Simulation summary

optPBE-vdW gives Al2Pd (space group P-62m) a volume per atom of 16 Å3/atom.
r2SCAN predicts that MgScZn2 (space group Fm-3m) has a volume per atom of 17 Å3/atom.
LDA predicts that ordered BeSn0.5Si0.5As2 (space group I-4) has a volume per atom of 20 Å3/atom.
r2SCAN gives CsRbLi4Br6 (space group C2/m) a volume per atom of 29 Å3/atom.
HSE03 predicts that GePb5Sn2 (space group Cmm2) (+1% (001) biaxial strain) has a volume per atom of 38 Å3/atom.
r2SCANh predicts that Sr2OIBr (space group Ima2) (+1.5% biaxial strain in the (100) plane) has a volume per atom of 31 Å3/atom.
HISS gives AgPt (space group P63/mmc) a volume per atom of 16 Å3/atom.
MACE-MPA-0 (machine-learned potential) gives Ca2N4SnZr (space group P2/m) (6 GPa) a volume per atom of 13 Å3/atom.
PBEsol gives Mg2CdSe3 (space group Cmc21) a volume per atom of 27 Å3/atom.
r2SCAN+rVV10 gives Pt2Y3Zn (space group P4/mmm) a volume per atom of 21 Å3/atom.
PBEsol predicts that AgCd2InSe4 (space group I-42m) has a volume per atom of 28 Å3/atom.
r2SCAN gives La2Si (space group Cmcm) a volume per atom of 31 Å3/atom.
HSE06 gives AgF6Fr2Ga (space group Fm-3m) a volume per atom of 18 Å3/atom.
As measured, InVO4 (Cmcm) has a volume of 13.53 Å³/atom (diffraction). r2SCAN+D3(BJ)-ATM gives InVO4 (space group Pnc2) a volume per atom of 11 Å3/atom.
r2SCAN+SOC predicts that C2GePb5 (space group R3m) has a volume per atom of 26 Å3/atom.
PBEsol gives ScSrTe4Y (space group P2/m) (+2.4% (001) biaxial strain) a volume per atom of 35 Å3/atom.